Simulation summary

formula  space group  case  functional  remark  result  lab value
ZrBaAs$_2$O$_8$  P-3m1  -  r2SCAN  without LO-TO splitting  highest optical phonon frequency at Γ 994 cm-1  -
Cu$_2$Ni  I4/mmm  -  vdW-DF-C09  -  mean density of states in a window of roughly ±0.2 eV centred on E$_F$ 0.659 states/eV per atom; mean carrier speed at the Fermi energy 4.514 10⁵ m/s  -
Sn7Ge3PbSi  P3m1  at 4.5 GPa  LDA  -  computed band gap 0.00 eV  -
In$_4$NAs$_3$  Pmm2  -  HSE06  -  mean density of states in a window of roughly ±0.4 eV centred on E$_F$ 0.029 states/eV per atom  -
YAsSe$_4$  P-1  external pressure of 0.5 GPa  r²SCAN+D3(BJ)  without LO-TO splitting  highest optical phonon frequency at Γ 320 cm-1  -
Nb$_2$O$_5$  C2/m  -  r2SCAN  -  heat of formation -2.77 eV per atom  Nb2O5 (phase not stated): formation enthalpy -463.2 kcal/mol (298 K)
Na2ThAs2  P-3m1  on the lattice of Na2ThP2  mTASK  -  computed lowest direct band-gap energy E$_{dir}$ 2.585 eV  -
marcasite OsN$_2$  -  -  r2SCAN  -  computed band gap 0.00 eV  -
Al$_3$CuRu$_2$  Cmmm  -  LDA  -  mean density of states in a window of roughly ±0.2 eV centred on E$_F$ 0.322 states/eV per atom  -
CuRu$_2$Hf$_3$  P4/mmm  -  r2SCAN  -  mean density of states in a window of roughly ±0.2 eV centred on E$_F$ 0.488 states/eV per atom; Drude plasma energy ħω_p averaged over directions 4.071 eV; unscreened plasma energy in the basal plane 4.331 eV; free-carrier plasma energy in the c direction 3.492 eV; directionally averaged resistivity–mean free path product 15.01 10⁻¹⁶ Ω m²; basal-plane resistivity scaling figure of merit (ρ$_{0λ}$) 13.51 10⁻¹⁶ Ω m²  -
ordered Mg$_{0.5}$Cd$_{0.5}$Se  P-4m2  -  HSE06  -  computed band gap 2.47 eV  -
InRb$_2$CsBr$_3$Cl  Pm  +0.8% isotropic strain within the (001) plane  PBEsol  -  average high-frequency dielectric constant 3.080; n$_∞$ (orientational average) 1.755  -
CdI2-type NiO$_2$  -  -  DSH  -  computed lowest direct band-gap energy E$_{dir}$ 2.812 eV  -
In$_2$Zn$_3$O$_6$  R3m  +1.5% isotropic strain within the (0001) plane  HSE06  -  strain component in the direction normal to (0001) -1.286 %  -
Bi$_2$Sr$_2$Ba$_2$O  I4/mmm  -  PBEsol  -  heat of formation -1.44 eV per atom  -
NiTaGe  P6$_3$mc  -  PBEsol  -  bulk modulus K 188 GPa  -
SnCu$_2$BeSeS$_3$  P1  external pressure of 10 GPa  HSE06  -  computed lowest direct band-gap energy E$_{dir}$ 1.955 eV  -
SnHfCu  P6$_3$mc  cell parameters taken from CuTiSn  r2SCAN  -  computed band gap 0.00 eV  -
BeZn3SeS3  Pmm2  -  r²SCAN+D3(BJ)  -  V/N 18.6 Å³/atom  -
La2PtSe  R-3m  -  LDA  -  computed band gap 0.00 eV  -
NaRb$_2$P  P6$_3$/mmc  +0.75% isotropic strain within the (0001) plane  rSCAN  -  V/N 34.1 Å³/atom  -
Y3PbC  Pm-3m  -  PBEsol  -  length of lattice vector a 4.856 Å; crystal density 7.045 g/cm3; nearest-neighbor distance averaged over all atoms 2.629 Å  -
Mo3PdSe8  R-3  -  PBEsol  -  mixing energy relative to PdSe$_2$ and MoSe$_2$ in the Pbca structure -61.55 meV atom⁻¹; VRH Poisson's ratio 0.297; longitudinal sound velocity v$_l$ (polycrystalline) 5.112 km s⁻¹; polycrystalline transverse sound velocity 2.748 km s⁻¹; Debye characteristic temperature from elastic data 341.1 K  -
Li2TlAsI6  R-3  -  r²SCAN+SOC  -  V/N 37.9 Å³/atom  -
Co$_2$MoTi$_3$  P4/mmm  -  r2SCAN  -  mean density of states in a window of roughly ±0.4 eV centred on E$_F$ 0.875 states/eV per atom; maximum zone-centre vibrational frequency of the computational cell 321.7 cm-1  -
OsTiTe  F-43m  cell parameters taken from TiFeTe  LDA  -  computed band gap 0.66 eV  -
NdOF  P4/nmm  -  MACE-MPA-0 (machine-learned potential)  -  V/N 13.4 Å³/atom  NdOF (R-3m): volume 14.74 Å³/atom (diffraction)
Cd$_2$Pb$_2$S$_3$Te  Cm  [010] axis strained by +1.6%, remaining dimensions unchanged  PBEsol  -  strain energy 1.805 meV atom⁻¹; uniaxial tensile stress (negative in compression) 1.435 GPa  -
ZnIrBa$_2$O$_6$  Fm-3m  external pressure of 12 GPa  AM05+U  not the ground state  mean density of states in a window of roughly ±0.2 eV centred on E$_F$ 0.600 states/eV per atom; spin polarization around the Fermi energy 17.07 %; highest spin magnetic moment among all atomic sites 0.864 μ_B  -
ZrNiAs  P63/mmc  -  AM05  -  heat of formation -0.95 eV per atom  -
Mn$_4$CaSrGe$_4$  Cmmm  -  optB88-vdW  -  total magnetic moment per atom 1.19 μB/atom  -
AlMnRh$_2$  P4/mmm  -  HISS  -  mean density of states in a window of roughly ±0.2 eV centred on E$_F$ 0.194 states/eV per atom; spin polarization around the Fermi energy -18.44 %; highest spin magnetic moment among all atomic sites 4.315 μ_B  -